[r2SCAN meta-GGA] cubic Ca4Po3S (Pm-3m): computed band-gap energy = 2.0 eV
[HSE06 hybrid DFT] tetragonal Al2N4SnZn (I-4), on the lattice of ZnGa2SnN4: computed band-gap energy = 2.8 eV
[HSE06 hybrid DFT] orthorhombic HfPt3Zn3Zr2 (Amm2): computed band-gap energy = 0.0 eV
[r2SCAN meta-GGA] NiCu3Mg2 (P-3m1): computed band-gap energy = 0.0 eV
[HSE06 hybrid DFT] cubic BiHf4Ir4Sb3 (P-43m): computed band-gap energy = 1.3 eV
[optB88-vdW] rhombohedral Al2As5Ga2In (R3m): computed band-gap energy = 0.4 eV
[TM] Ti2AlC (R-3m): computed band-gap energy = 0.0 eV; vs observed: Ti2AlC (MAX phase): band gap 0 eV (metallic, no gap)
[r2SCAN meta-GGA] orthorhombic Ag2CdHfS2Te2 (Fmm2): computed band-gap energy = 0.9 eV
[HSE06+D3(BJ)] SiTe2 (P21/c): computed band-gap energy = 1.4 eV
[DFT (PBEsol)] rhombohedral BaH3Sn3Sr2Tl3 (R3): computed band-gap energy = 0.0 eV
[B1WC] orthorhombic BeSe2Zn (Pna21): computed band-gap energy = 3.5 eV
[rMGGAC] 2H-Te2W, +2.4% biaxial strain in the (0001) plane: computed band-gap energy = 0.6 eV; vs observed: Te2W (1T' monolayer, Pmn21): band gap 0.06 eV (monolayer, film, doped, ARPES)